DFT-r2SCAN predicts that Ba2Zn4SnSi3 (P4mm) has a theoretical Eg of 0.0 eV. DFT-r2SCAN gives Hf6Pd7Al16 (Fm-3m) an atomic volume of 16 A^3/atom. DFT-r2SCAN predicts that La3Ni4Si4 (Immm) has a ρ_calc of 6.24 g/cm³, a decomposition energy ΔEd (compound minus competing phases) of 11 meV per atom, a cohesive energy of 5.21 eV/atom and a D(EF) of 0.78 per eV per atom. the study of adsorption in BEEF-vdW (on RPBE's structures) predicts that the (0001) surface of Zr2TaC2 (P3m1) (slab: large) has a BEEF-vdW ensemble standard deviation of the CO adsorption energy of 0.26 eV. DFT-HSE06 predicts that LaCuW2O8 (P-1) has an atomic volume of 14 A^3/atom. Experiment gives it a volume of 13.50 Å³/atom (diffraction). DFT-r2SCAN predicts that Pb20O19 (P-4) (no spin) has a ρ_calc of 8.83 g/cm³ and a cohesive energy of 4.01 eV/atom. DFT-HSE06 predicts that PrSeF (P4/nmm) (remark: 4f levels left out) has a theoretical smallest direct band-gap energy Eg,dir of 1.74 eV. DFT-r2SCAN gives the (10-10) Al5C3N surface (P6_3mc) an E_vac − E_VBM of 4.1 eV. r²SCAN+rVV10 gives ilmenite-type zinc metastannate (R-3) a splitting between the lowest and next conduction bands at the conduction band minimum of 4.06 eV, a smallest separation ΔE_min to the next band for near-edge hole states of 0.00 eV, a hole effective mass in the lightest direction of 2.24 m₀, a hole effective mass in the heaviest direction of 4.59 m₀, an absolute VBM offset between spin channels of 0.00 eV and an energy separation to the next band at the valence band maximum of 0.37 eV. DFT-HSE06 gives Cu2ZnIn2S5 (C222_1) a theoretical Eg of 1.5 eV. DFT-HSE06 predicts that Li4WO5 (I4) has a theoretical smallest direct band-gap energy Eg,dir of 4.85 eV and a theoretical band-gap energy (incl. SOC) of 4.68 eV. Measurements on Li4WO5 (P-1) find a band gap of 4.12 eV (powder, UV-Vis diffuse reflectance) and an optical gap of 4.12 eV (powder, absorption onset in UV-Vis diffuse reflectance). RPBE gives a (10-1)-oriented surface of ferric titanate (Fe2TiO5) (C2/c) an adsorption energy of atomic hydrogen at the GGA-RPBE level of -0.57 eV. GW (G₀W₀@r²SCAN) gives tetragonal zircon bismuth vanadate (I4_1/amd) (start: r²SCAN) a theoretical Eg of 4.2 eV. DFT-r2SCAN gives Ti3Bi (Cmcm) an elongation of the equilibrium crystal habit of 1.35, an equilibrium crystal shape (ECS) flatness of 1.098, a surface area fraction of the dominant form on the equilibrium crystal shape of 40 %, a mean surface energy of the equilibrium morphology of 1.02 J/m2 and a formation energy E_f of 5 nm NPs of 0.012 eV/atom. DFT-HSE06 gives K2B2S7 (C2/c) a theoretical Eg of 3.8 eV. HSE06 with spin-orbit coupling where it matters, at 300 K gives chalcopyrite silver gallium selenide (I-42d) a HSE06 hole DOS mass of 0.58 m₀.